Computed values

cubic K2SiH6 (Fm-3m) / r2SCAN meta-GGA (remark: without LO-TO splitting) / highest zone-center phonon frequency 1816 cm⁻¹ [expt.: highest zone-centre phonon 1739 cm⁻¹ (powder, Raman)]
KRb2TlCl6 (R-3, #148) / PET-OMat-S (machine-learned potential) (remark: without LO-TO splitting) / highest zone-center phonon frequency 236 cm⁻¹
Hg7SeTe6 (R3m, #160) / Stillinger-Weber (force field) (remark: without LO-TO splitting) / highest zone-center phonon frequency 200 cm⁻¹
ordered Ba0.5Ca0.5 (Pm-3m, #221) / DFT (PBEsol) (remark: without LO-TO splitting) / highest zone-center phonon frequency 128 cm⁻¹
CsBeAs (C2/m, #12) / DFT (PBEsol) (remark: without LO-TO splitting) / highest zone-center phonon frequency 630 cm⁻¹
C38-type manganese aluminum germanide, at 20 GPa / r2SCAN meta-GGA (remark: without LO-TO splitting) / highest zone-center phonon frequency 406 cm⁻¹
Sc5Al2N7 (R-3m, #166) / PET-OMAD-S (machine-learned potential) (remark: without LO-TO splitting) / highest zone-center phonon frequency 699 cm⁻¹
Sr4HfPbO8 (P2/m, #10) / DFT (PBEsol) (remark: without LO-TO splitting) / highest zone-center phonon frequency 617 cm⁻¹
Sr2TiPbO6 (Fm-3m, #225), at the lattice parameters of Ba2TiPbO6 / r2SCAN meta-GGA (remark: without LO-TO splitting) / highest zone-center phonon frequency 739 cm⁻¹
Cu3AgCl4 (I-42m, #121), (001) biaxial strain, ε = +1.6% / DFT (PBEsol) (remark: without LO-TO splitting) / highest zone-center phonon frequency 251 cm⁻¹
Pd4AuIn (C2/m, #12) / HSE06 hybrid DFT (remark: without LO-TO splitting) / highest zone-center phonon frequency 193 cm⁻¹
Ti2Sn2PtS10 (P-3m1), on the lattice of Zr2Sn2PtS10 / rVV10 (remark: without LO-TO splitting) / highest zone-center phonon frequency 338 cm⁻¹
moganite (silicon dioxide), (010) biaxial strain, ε = +1% / r2SCAN meta-GGA (remark: without LO-TO splitting) / highest zone-center phonon frequency 1203 cm⁻¹ [expt.: unstrained SiO2 (rutile (stishovite), P42/mnm): highest zone-centre phonon 967 cm⁻¹ (Raman scattering)]
Mn2OsSi (Pmmm, #47), (100) biaxial strain, ε = +2.4% / r2SCAN meta-GGA (remark: doubtful: the run may have ended in a false, metastable or unconverged electronic or spin state; without LO-TO splitting) / highest zone-center phonon frequency 327 cm⁻¹
stannite Cu2HgGeS4, under uniaxial strain of -0.75% in the [110] direction / MACE-MPA-0 (machine-learned potential) (remark: without LO-TO splitting) / highest zone-center phonon frequency 328 cm⁻¹
scheelite-type yttrium vanadate / r2SCAN meta-GGA (remark: without LO-TO splitting) / highest zone-center phonon frequency 847 cm⁻¹ [expt.: highest zone-centre phonon 828 cm⁻¹ (Raman scattering)]